PBE predicts that intermetallic ZrCd2Pb [P4/mmm] has a formation energy of -0.10 eV atom⁻¹. r2SCAN+rVV10 gives MgNbC2O5 [C2/m] a formation energy of -2.00 eV atom⁻¹. DD-r2SCANH with spin-orbit coupling gives Cs4SnSiP4 [P-42m] a bandgap difference (lowest direct − fundamental, DD-r2SCANH) of 0.41 eV. r²SCAN predicts that intermetallic Cu5Al [Pmmn] has a crystal density of 8.05 g cm⁻³, a formation energy ΔE_cp relative to the most competing phases of 1 meV/atom, a cohesion energy of 3.98 eV atom⁻¹ and a DOS(E_F) of 0.28 per eV per atom. r²SCAN predicts that Na2ThTi3O9 [Pnma] has a static relative permittivity of 160.7. r²SCAN gives Li5H4F [R3m] an average volume per atom of 9.9 Å³/atom. HSE06 predicts that zirconium nitride iodide [I-4m2] has a computed minimum direct band gap of 2.31 eV. PBEsol predicts that Li2HgBr4 (lithium mercury bromide) [Pc] has a maximum longitudinal piezoelectric stress coefficient of 0.31 C m⁻², a d_33,max of 22.2 pC/N, a piezoelectric voltage coefficient g_33 along the direction of its maximum of 305.8 mV m/N, a max. piezoelectric shear coefficient d_shear of 36.9 pC/N, a hydrostatic piezoelectric charge coefficient of 1.1 pC/N and a largest squared coupling factor of the longitudinal thickness mode of 6.7 %. Experimentally, CaAs3 (P-1) has a density of 4.78 g/cm³ (CaP3 type, X-ray density, X-ray diffraction). r²SCAN gives CaAs3 (calcium arsenide) [P-1] a crystal density of 4.69 g cm⁻³, a formation energy ΔE_cp relative to the most competing phases of -27 meV/atom, a cohesion energy of 3.35 eV atom⁻¹ and a DOS(E_F) of 0.02 per eV per atom. r2SCAN+rVV10 predicts that CsLiBe2Cl6 [P1] has an average volume per atom of 23.3 Å³/atom. r²SCAN predicts that NiPt2Zn3Sn3 [I-4m2] has a total magnetic moment per atom of 0.00 μ_B/atom. As measured, BaBiO3 (C2/m) has a volume of 16.35 Å³/atom (diffraction). r2SCAN+rVV10 gives BaBiO3 [Pm-3m] an average volume per atom of 16.5 Å³/atom. r2SCAN with independent particles and r2SCAN's gap, at long wavelengths predicts that Ba2Zn2As2O [P-4m2] has a zero-frequency birefringence at the independent-particle level of 0.291 and a static refractive index in the independent-particle approximation of 3.09. HSE06 gives CaAuAs (calcium gold arsenide) [P6_3/mmc] a computed E_g of 0.00 eV. r²SCAN predicts that defect chalcopyrite zinc indium telluride has an electronic contribution to the dielectric constant of 8.74. When MgTe (phase not stated) is measured, the density is 3.86 g/cm³ and the cohesive energy is 132 kcal/mol, or 2.86 eV per atom (four-coordinate structure). r2SCAN+rVV10 gives MgTe [F-43m] a crystal density of 3.78 g cm⁻³, a formation energy ΔE_cp relative to the most competing phases of -492 meV/atom and a cohesion energy of 3.19 eV atom⁻¹. When GaSe (hexagonal, P63/mmc) is measured, the electron mass is 0.5 m_e (in the basal plane). r2SCAN+rVV10 predicts that gallium selenide [C2/m] has a m_e* of 0.36 mₑ. r2SCAN+rVV10 gives K5Pd2As2 (potassium palladium arsenide) [Cmcm] an average volume per atom of 29.0 Å³/atom. r2SCAN+rVV10 gives Pb3LaO4Cl [I4mm] (remark: without LO-TO splitting) a highest phonon wavenumber at q = 0 (without LO–TO splitting) of 504 cm⁻¹. PET-OMAD, anharmonic (SCPH), at 300 K (on a structure that the potential relaxed and DFT didn't) predicts that TlBiF4 (thallium bismuth fluoride) [P4/mmm] (temperature: 300) has an equilibrium volume at room temperature (SCPH, MLIP) of 17.84 Å³/atom. PBE gives intermetallic LiSrIn [Pnma] (wavelength: 300, thickness: 10) a CIELAB chroma C*_ab of 4, a solar absorptance α_s (flat surface) of 35 %, a visible light transmittance of a film 10 nm thick of 29 %, a spectral bandwidth of optical hyperbolicity of 0.00 eV and a variation of reflectance R with polarisation at 300 nm of 12 points. r²SCAN gives Co2AlGe2 (cobalt aluminum germanide) [P-3m1] a total magnetic moment per atom of 0.00 μ_B/atom. r2SCAN, from the optical spectrum gives YVB4 (yttrium vanadium boride) [Cmmm] a Drude plasma frequency of 2.33 eV. DD-r2SCANH with spin-orbit coupling gives potassium tribromide [Pbca] a computed E_g of 4.22 eV.